Benchmark for Ca3Si4 (P63/m)

Formation energy. Calculations give -0.534 eV/atom with DFT-r2SCAN. Measurements give -284.2 kJ/mol, or -0.4208 eV/atom (formation enthalpy, powder, 298 K, Knudsen effusion mass spectrometry and microbalance).